Simulation summary

compound & symmetry & system & experiment & method & remark & result \\
\hline
monoclinic Al3As3Ga2InP3 & Cm, no. 8 & Si_{P} defect (site 1 of 2), 1 out of 9 & - & DFT-PBEsol & - & calculated largest eigenvalue gap in the neighborhood of the Fermi level 1.202 eV; calculated E_LUMO − E_HOMO 0.000 eV \\
trigonal AsHfI & P3m1, no. 156 & (0001) biaxial strain ε_∥ = -1%, ordered-cell indexing & - & DFT-HSE06 & - & calculated largest eigenvalue gap in the neighborhood of the Fermi level 1.837 eV; calculated E_LUMO − E_HOMO 1.837 eV \\
HgZnSe2 & R3m & under -1% of biaxial strain in the (0001) plane ({111} on the underlying cubic axes) & - & DFT-r2SCAN & - & calculated largest eigenvalue gap in the neighborhood of the Fermi level 0.244 eV; calculated E_LUMO − E_HOMO 0.244 eV \\
rhombohedral Cd6Se5Te & R3, no. 146 & Vac_{Se}^× defect (site 3 of 3), cell size N_atoms = 24 & - & DFT-PBEsol & - & calculated largest eigenvalue gap in the neighborhood of the Fermi level 0.992 eV; calculated E_LUMO − E_HOMO 0.992 eV \\
triclinic ordered In0.25Ga0.25Al0.5Sb & P1, no. 1 & - & - & DFT-r2SCAN & - & calculated largest eigenvalue gap in the neighborhood of the Fermi level 0.599 eV; calculated E_LUMO − E_HOMO 0.599 eV \\
tetragonal Cs3O8Ta & I-42m, no. 121 & - & - & SCAN & - & calculated largest eigenvalue gap in the neighborhood of the Fermi level 3.737 eV; calculated E_LUMO − E_HOMO 3.737 eV \\
SSe5Sn3 & - & Cl_{Se} defect (site 4 of 5) in a sheet, 1 out of 15 & - & DFT-r2SCAN & - & calculated largest eigenvalue gap in the neighborhood of the Fermi level 1.166 eV; calculated E_LUMO − E_HOMO 0.000 eV \\
trigonal ordered Sc0.5In0.5N & P3m1, no. 156 & O_{N} defect (next to 3 In and 1 Sc), doped at 1 in 18, biaxially strained by +3.6% in the (0001) plane & - & DFT-PBE & - & calculated largest eigenvalue gap in the neighborhood of the Fermi level 0.774 eV; calculated E_LUMO − E_HOMO 0.000 eV \\
trigonal CdMgTe3Zn & P3m1, no. 156 & Zn_{Mg}^× defect (site 2 of 2), cell size N_atoms = 48 & - & r²SCAN+D4 & - & calculated largest eigenvalue gap in the neighborhood of the Fermi level 1.508 eV; calculated E_LUMO − E_HOMO 1.508 eV \\
Sc2O3 & P-3m1 & N substituting for O (4-fold site), 1 in 18 & undoped Sc2O3 (Ia-3): band gap = 6.3 eV & PBEsol0 & doubtful & calculated largest eigenvalue gap in the neighborhood of the Fermi level 3.109 eV \\
cubic Ge3N4 & I-43d, no. 220 & - & - & HSE06@PBE & - & calculated largest eigenvalue gap in the neighborhood of the Fermi level 2.975 eV; calculated E_LUMO − E_HOMO 2.975 eV \\
BiBr3 & - & Ti_{Bi} defect in a sheet, 12.5% Ti-doped & - & DFT-PBE & - & calculated largest eigenvalue gap in the neighborhood of the Fermi level 2.111 eV \\